Formula; Symmetry; System; Method; Remark; Average volume per atom [Å³/atom]; lab value
V2MoO8; Cmm2, orthorhombic; -2% [001] uniaxial strain; HSE06; doubtful: it relaxed to a cell whose proportions differ from the given one's by over 8%; 14; unstrained V2MoO8 (Cmm2): volume = 13.18 Å³/atom (diffraction)
AgPbBr3; Pm, monoclinic; (001)-plane biaxial strain: +1.2%; MACE-MPA-0 (machine-learned potential); -; 39; -
MoSi5C6; P3m1, trigonal; -; vdW-DF3-opt1; -; 11; -
Ta4ZnC2S; P-6m2, hexagonal; -; GGA-PBEsol; -; 14; -
Ta2Nb; P4/nmm; -; GGA-PBEsol; -; 18; -
strontium thioaluminate (SrAl2S4); I422, tetragonal; -; PET-OMat-S (machine-learned potential); -; 24; -
CaSc2SnO6; R3, rhombohedral; -; GGA-PBEsol; -; 12; -
dipotassium peroxide (KO); P42/mnm, tetragonal; -; PET-MAD-S 1.6+D3(BJ) (machine-learned potential); doubtful: it relaxed to a cell whose proportions differ from the given one's by over 8%; 20; KO (Cmce): volume = 19.10 Å³/atom (diffraction)
NbN; Pm-3m; -; r²SCAN+rVV10; -; 13; NbN (Fm-3m): volume = 10.52 Å³/atom (diffraction)
GaAl3N4; C2/m; at 12 GPa; PET-OMat-S (machine-learned potential); -; 8; -
Rb2NaNbO4; I-42m, tetragonal; -; sX-LDA; -; 19; -
HfRh2Ga; I4/mmm, tetragonal; -; r²SCAN; -; 15; -
HfTi2In; Pmmm; -; r²SCAN; -; 19; -
ReAlPb; I4mm, tetragonal; -; PET-OMat-S (machine-learned potential); -; 18; -
germanium(II) sulfide (GeS); P213, cubic; -; HSE06; -; 23; GeS (Pnma): volume = 20.48 Å³/atom (diffraction)
LaRuGe3; I4mm, tetragonal; -; HSE06; -; 20; -